Calculations on rhombohedral Mo2VC2 (R-3m, rhombohedral) with optB88-vdW yield a N(E) within ~0.2 eV of E_F of 0.563 states/eV per atom.

Calculations on hexagonal SnPdSc (P-62m, hexagonal) with DFT-HSE06 yield a N(E) within ~0.2 eV of E_F of 0.216 states/eV per atom.

Calculations on tetragonal Au2BeF4 (I-42m, tetragonal) with SCAN yield a formation enthalpy of -1.6 eV/atom.

Measurements on SnNi3 (P63/mmc) find a volume of 12.89 Å³/atom (diffraction). With DFT-PBEsol, we obtain for hexagonal SnNi3 (P63/mmc, hexagonal) an average volume per atom of 12 Å³/atom.

With DFT-r2SCAN, we obtain for orthorhombic Ga4Ag2YCa (Amm2, orthorhombic) (ε_[100] = -1.5%, uniaxial) a unit-cell parameter a of 6.533 Å, a cell parameter along the b axis of 4.576 Å, a c of 10.40 Å, a crystal density of 6.660 g/cc, an average nearest-neighbor distance of 2.720 Å and a shortest bond length from Y to its first coordination sphere of 3.033 Å.

Calculations on Sr3CuMoO6 (C2/c) with PET-OMat-S (machine-learned potential) yield a G_VRH of 39.98 GPa, a Young's modulus E in the Hill approximation of 100.9 GPa, a VRH Poisson's ratio of 0.261, an aggregate compressional wave velocity V_P of 4.878 km/s, a transverse wave speed c_T in a polycrystalline solid of 2.772 km/s and an elastic-constant Debye temperature T_D of 371.7 K.

Calculations on orthorhombic Ca3BaO4 (Cmmm, orthorhombic) with mBEEF yield a theoretical minimum vertical band gap of 3.602 eV.

Calculations on rhombohedral AuScTe2 (R-3m, rhombohedral) (using the ScInTe2 cell parameters) with DFT-PBEsol yield a N(E) within ~0.2 eV of E_F of 0.379 states/eV per atom, an average electron speed at the Fermi level of 3.751 10⁵ m/s, an elastic stiffness constant C11 of 32.30 GPa, an elastic stiffness constant C12 of 31.47 GPa, an elastic stiffness constant C13 of 18.13 GPa and an elastic stiffness constant C33 of 45.73 GPa.

Calculations on tetragonal Pt3ScGe (P4mm, tetragonal) (using the YPt3Ge cell parameters) with optB88-vdW yield a N(E) within ~0.2 eV of E_F of 0.385 states/eV per atom.

Calculations on orthorhombic CuSrO2 (Cmcm, orthorhombic) (ε_[001] = -3.6%, uniaxial) with PBEsol+DMFT yield a largest screened d-shell local moment in the paramagnetic phase of 0.792 Bohr magnetons and a largest instantaneous d-shell moment m_inst of 0.921 Bohr magnetons.

In the lab, unstrained CuInTe2 (chalcopyrite, I-42d) shows a band gap of 0.95 eV (298 K). With DFT-HSE06, we obtain for CuInTe2 (Pmn21) (-1.5% biaxial strain in the (001) plane) a theoretical minimum vertical band gap of 0.400 eV, a ΔE vs. the undeformed cell of 2.529 meV per atom and a ⟨σ_∥⟩ (tension positive) of -0.886 GPa.

With DFT-r2SCAN, we obtain for rhombohedral AlCu5Pt (R3m, rhombohedral) an average volume per atom of 13 Å³/atom.

Measurements on unstrained PdMn (P4/mmm) find a volume of 14.84 Å³/atom (diffraction). Calculations on tetragonal PdMn (P4/mmm, tetragonal) (under biaxial strain of +1% in the (001) plane) with SevenNet-0 (machine-learned potential) (remark: not the ground state; doubtful: it relaxed to a cell whose proportions differ from the given one's by over 8%) yield an average volume per atom of 15 Å³/atom.

Calculations on trigonal Sn2TiSSe5 (P3m1, trigonal) with PBEsol+DMFT yield a theoretical bandgap energy of 0.5 eV.

Calculations on monoclinic Re2Mo2SSe7 (Cm, monoclinic) (ε_[001] = -1.6%, uniaxial) with rev-vdW-DF2 yield a theoretical bandgap energy of 0.0 eV.

Calculations on BeHg3S4 (R3m) with MN15 yield a theoretical bandgap energy of 2.5 eV.

With DFT-PBEsol, we obtain for monoclinic VTiCoO4 (Cm, monoclinic) a magnetic moment per atom of 0.1 Bohr magnetons per atom.

With PET-OMat-S (machine-learned potential), we obtain for trigonal Pt2RuTiSi5 (P3m1, trigonal) a G_VRH of 33.74 GPa, a Young's modulus E in the Hill approximation of 94.46 GPa, an elastic stiffness constant C11 of 203.4 GPa, an elastic stiffness constant C12 of 120.0 GPa, an elastic stiffness constant C13 of 141.0 GPa and an elastic stiffness constant C33 of 204.3 GPa.

Calculations on Mg2Cu3Si (R-3m) with DFT-HSE06 yield a theoretical bandgap energy of 0.0 eV.

With SCAN+rVV10, we obtain for monoclinic Hf2K2O5 (C2/m, monoclinic) an average volume per atom of 18 Å³/atom.

Calculations on monoclinic Ga2AlZr6N3 (C2/m, monoclinic) with HISS+SOC yield a theoretical bandgap energy of 0.0 eV.

With SevenNet-0 (machine-learned potential), we obtain for cubic SnCdLi2 (F-43m, cubic) (using the Li2MgSn cell parameters) an elastic stiffness constant C11 of 32.73 GPa, an elastic stiffness constant C12 of 36.42 GPa and an elastic stiffness constant C44 of 16.08 GPa.

With DFT-r2SCAN, we obtain for monoclinic HfAl2ZnN4 (Pm, monoclinic) an average volume per atom of 12 Å³/atom.

With DFT (LDA), we obtain for CsIH6 (R-3m) an average volume per atom of 17 Å³/atom.

Measurements on AmOBr (P4/nmm) find a = 3.982, c = 7.644 Å (diffraction). Calculations on tetragonal AmOBr (P4/nmm, tetragonal) with rev-vdW-DF2 yield a unit-cell parameter a of 3.940 Å, a c of 7.824 Å, a crystal density of 9.268 g/cc and an average nearest-neighbor distance of 2.601 Å.

With DFT (LDA), we obtain for monoclinic Zn4Pb3Te7 (Cm, monoclinic) (remark: doubtful: it includes the strain energy of another functional's geometry) a formation enthalpy of -0.2 eV/atom.

When C32H34N2O2S2 (P-1) is measured, a = 5.055, b = 8.317, c = 16.473 Å (single crystal, 173 K, single-crystal X-ray diffraction, on the paper's own axes). With r²SCAN+D3(BJ), we obtain for triclinic C32H34N2O2S2 (P-1, triclinic) (under 1.5 GPa) (remark: doubtful: two programs disagree under rVV10) a unit-cell parameter a of 4.828 Å and a cell parameter along the b axis of 7.968 Å.

In experiments on V2O3 (R-3c) at ambient pressure, the volume is 9.91 Å³/atom (diffraction). With DFT-r2SCAN, we obtain for corundum-type V2O3 (under 3 GPa) an average volume per atom of 10 Å³/atom.

With DFT-PBEsol, we obtain for tetragonal In5LiS4Se4 (P-42m, tetragonal) a theoretical minimum vertical band gap of 1.065 eV.

Calculations on orthorhombic CdCu2GeSe2Te2 (Fmm2, orthorhombic) (ε = -2.4% along [100], all other strain components zero) with DFT-r2SCAN (remark: doubtful: the gap is so narrow that the bands may be crossed or inverted) yield a theoretical bandgap energy of 0.1 eV.

Calculations on trigonal Pt4SnS3Se7 (P3m1, trigonal) with r²SCAN+D3(BJ) yield a formation enthalpy of -0.4 eV/atom.

Calculations on tetragonal ZnFe2W (P4/mmm, tetragonal) with PET-OMat-S (machine-learned potential) (remark: doubtful: it relaxed to a cell whose proportions differ from the given one's by over 8%) yield a G_VRH of 27.99 GPa, a Young's modulus E in the Hill approximation of 78.77 GPa, an elastic stiffness constant C11 of 268.6 GPa, an elastic stiffness constant C12 of 117.0 GPa, an elastic stiffness constant C13 of 140.6 GPa and an elastic stiffness constant C33 of 125.8 GPa.